Calculated properties

W<sub>7</sub>Mo in Im-3m, no. 229; r2SCAN; surface energy γ of the lowest-energy face in its most stable termination 3.14 J m⁻²; Φ (lowest-energy face, lowest-energy termination) 4.48 eV
CrZr<sub>7</sub>O<sub>16</sub> in P1, no. 1; r2SCAN (remark: the magnetic order is undecided); net spin moment 0.08 Bohr magnetons per atom
YScO<sub>2</sub> (02-21) in R-3m, no. 166; r2SCAN; work function 2.63 eV
KCaAsO<sub>4</sub> in R-3, no. 148; a hybrid's calculation of manganese's light (HSE06 ΔSCF on r²SCAN+U's structure, scaled to measurement); E<sub>em</sub>(Mn²⁺) 1.972 eV
SrNiSn<sub>4</sub> in Cmcm, no. 63; r²SCAN+rVV10; E<sub>f</sub> -0.35 eV/atom
ThPt<sub>2</sub>Zn<sub>4</sub> (312) in I4/mmm, no. 139; r2SCAN; surface formation energy 0.98 J m⁻²
Sc2TeSe2 in Fddd, carriers: holes; HSE06 with spin-orbit coupling where it matters, averaged at 300 K, over all directions; average hole effective mass (HSE06) 0.30 m_e
Sc<sub>5</sub>Si<sub>4</sub> (101) in Pnma, no. 62; r2SCAN; work function 3.69 eV
Sr2ErBiO6 in P21/c, (001) surface; HSE06, as a correction to r²SCAN (remark: from the mean of two faces 1.3 eV apart; about 1.3 eV more on a face of like energy; 4f levels left out); depth of the HSE06 conduction band minimum below the vacuum level 2.02 eV; IP (HSE06, most stable facet) 5.99 eV
CaGd2Te4 in C2/m; r²SCAN+rVV10; average surface energy γ<sub>avg</sub> of the Wulff particle 0.48 J m⁻²; fractional area of the dominant set of symmetry-equivalent faces on the Wulff polyhedron 53 %; flatness of the equilibrium crystal habit 1.05; elongation of the equilibrium morphology 1.148; sphericity of the Wulff shape 0.86; formation energy of a 5 nm nanoparticle -1.569 eV/atom
Mg<sub>2</sub>B in P-3m1, no. 164, H<sub>i</sub>; r2SCAN; E<sub>bind</sub> (single H interstitial) -0.14 eV; volume occupied by a single inserted H atom 2.4 Å³; total magnetic moment of the cell with one extra H atom relative to the pristine cell 0.00 μB
Zr3Sn4Sb2 in C2; r2SCAN; E<sub>f</sub> -0.49 eV/atom
HoIr (211) in Pm-3m, no. 221; r2SCAN; work function 3.29 eV
RuSb in Pnma; PBEsol; E<sub>f</sub> -0.12 eV/atom
Ba<sub>3</sub>Ti<sub>2</sub>O<sub>7</sub> in Fmm2, no. 42; r2SCAN; flatness of the equilibrium crystal habit 2.01; fractional area of the dominant set of symmetry-equivalent faces on the Wulff polyhedron 53 %; average surface energy γ<sub>avg</sub> of the Wulff particle 0.666 J m⁻²
BaTb<sub>2</sub>MgO<sub>5</sub> in Immm, no. 71; HSE06 (remark: 4f levels left out); theoretical band gap 4.42 eV